Computed values

We ran rev-vdW-DF2 on Al₃B₃N₄As₂ in #156 (-1.5% biaxial strain in the (0001) plane, other dimensions held) and found that its near-Fermi-level density of states (DOS, window half-width ≈ 0.4 eV) is 0.099 states/eV per atom, its energy relative to the unstrained structure is 5.592 meV atom⁻¹ and its half-trace of the in-plane stress tensor (compression negative) is -5.370 GPa. We ran SCAN on MgBi2O6 in Cmmm and found that its calculated E_g is 0.00 eV. When MgBi2O6 (trirutile, P42/mnm) is measured, the band gap is 1.66 eV (powder, UV-Vis diffuse reflectance). We ran PET-MAD-S 1.6 (machine-learned potential) on Ta₄VWMn₂ in #123 (+2% biaxial strain in the (001) plane) and found that its energy relative to the unstrained structure is 16.84 meV atom⁻¹ and its half-trace of the in-plane stress tensor (compression negative) is 8.672 GPa. We ran HSE06 on TlInP₂S₆ in #4 and found that its average volume per atom is 27.1 A^3/atom. When WCoRu3 in Cm (+1% uniaxial strain along [001]) is calculated with r2SCAN, the largest W–ligand distance in the first coordination shell is 2.729 angstrom and the mean lateral strain ε_lat is -0.334 %. When SrCaNI in #164 is calculated with HSE06, the calculated minimum direct energy gap is 3.133 eV, the Hill shear modulus is 29.91 GPa, the E_VRH is 74.97 GPa, the relative total energy (R3̄m phase taken as zero) is -0.87 meV atom⁻¹, the ν (Hill average) is 0.253 and the longitudinal wave velocity of the polycrystalline aggregate is 4.490 km/s. We ran rVV10 on LiSc₄Co₂ in #166 (remark: doubtful: it includes the strain energy of another functional's geometry) and found that its formation energy per atom is -0.15 eV atom⁻¹. We ran r2SCAN on LaZn2GaAl in Imm2 (at 4 GPa) and found that its average volume per atom is 18.7 A^3/atom.